Computed values

Compound; Symmetry; experiment; Functional; Fractional change in magnetic moment per fractional change in volume; Bulk modulus under hydrostatic loading [GPa]
Co2ZnSi; P4/mmm; -; r2SCAN; 3.32; 192
MnPd3Al4; P4/mmm; -; r2SCAN; 1.18; 142
MnAl; Pmma; -; r2SCAN; 0.99; 88.7
hexavanadium tridecaoxide (V6O13); C2/m; -; r²SCAN+U; 0.21; 175
Sc2 Te1; Immm; -; r2SCAN; 0.95; 68.3
B20 manganese monosilicide; -; bulk modulus = 164 GPa; r2SCAN; 0.93; 187
C2 Co7 La3; R-3m; -; r2SCAN; 8.21; 122
MgNb4VO12; P1; -; r²SCAN+U; 0.19; 115
Nb3VMo; C2/m; -; r2SCAN; 3.98; 174
Al3 C3 Mn4 Zr2; C2/c; -; r2SCAN; 1.86; 135
Au1 Cu1 Ni1 O4; Imma; -; r²SCAN+U; -0.09; 162
ZrNb2Mn3; P4/mmm; -; r2SCAN; 1.77; 94.3
Mn2 Rh3 Zn1; Cmmm; -; r2SCAN; 0.55; 182
Mo1 Nb1 S10 Ta3; R3m; -; r²SCAN+rVV10; 0.60; 38.6
YCo12B6; R-3m; -; r2SCAN; 1.72; 219
Cu3 Ni1 Pd4; P4/mmm; -; r2SCAN; 0.67; 172